Computed values

Within AM05, aluminum at the gallium position in indium gallium zinc oxide (InGaZnO4) (R3m, No. 160) (substituted fraction x = 1/4) is found to have a calculated maximum gap around the Fermi energy of 1.338 eV and a calculated HOMO-LUMO gap of 1.338 eV. Experiment gives undoped InGaZnO4 (R-3m) a band gap of 3.27 eV (powder, optical gap).

Within LDA, TiAl2 (Cmcm) is found to have a density of electronic states g(E) within roughly 0.2 eV on either side of the Fermi level of 0.718 states/eV per atom.

hcp elemental iron (0001) (P6_3/mmc, No. 194) (film thickness 9.6 Å) was studied in EAM (force field), where its surface energy per unit area equals 2.3 J/m². Experimentally, Fe (δ, Im-3m) has a mean surface energy of 2.08 J/m² (at the melting point).

Within r²SCAN, Ta3Nb4VN8 (Cm) is found to have an average distance between N and its 6 nearest neighbours of 2.211 Å.

Within PBE, NiSeS (001) (P2_1/c, No. 14) (film thickness 11.4 Å) is found to have a WF of 4.8 eV.

A (110) slab of hafnium titanate (HfTiO4) (Pmc2_1, No. 26) (film thickness 7.1 Å) was studied in PBEsol, where its surface energy per unit area equals 0.5 J/m².

Titanium at the scandium position in Ni2Sc (Fd-3m, No. 227) (substituted fraction x = 1/8) was studied in PBEsol, where its substitutional energy equals 0.6 eV.

scheelite-type lead(II) tungstate (001) (film thickness 11.9 Å) was studied in MS2, where its IP equals 7.2 eV.

Within PET-OMAD-S (machine-learned potential), GaCuAsCl (010) (Cc, No. 9) (film thickness 3.9 Å) is found to have a surface energy per unit area of 0.2 J/m².

Within PBE, a neutral oxygen vacancy defect (next to 2 W) in ReWO6 (P4/mmm, No. 123) (32 atoms per supercell, pure elements as reference) is found to have an E_form of 3.7 eV.

As substituting for P in zinc-blende GaP (F-43m) (1 in 16) was studied in PBEsol, where its unit-cell parameter a equals 5.449 Å, its mean dopant–neighbour distance over the 4 closest atoms equals 2.424 Å and its relative change in mean atomic volume equals 0.833 %.

γ′-Co3Ta (111) (film thickness 8.3 Å) was studied in PBEsol, where its WF equals 5.0 eV.

Within LDA, a freestanding sheet of MoWSe3S (remark: doubtful) is found to have an IP of 5.3 eV.

Within PBE+D3(BJ), a freestanding sheet of ε-indium(II) selenide (2 layers thick) is found to have an effective mass of electrons of 0.15 m_0.

Within PBE, Bi2Li2Se3S (100) (Imm2, No. 44) (film thickness 14.0 Å) is found to have an IP of 4.8 eV.

A (010) slab of titania (TiO2) (Pnma, No. 62) (film thickness 5.5 Å) was studied in LDA, where its surface energy per unit area equals 0.4 J/m². When TiO2 (rutile, P42/mnm) is measured, the mean surface energy is 2.2 J/m² (calorimetry).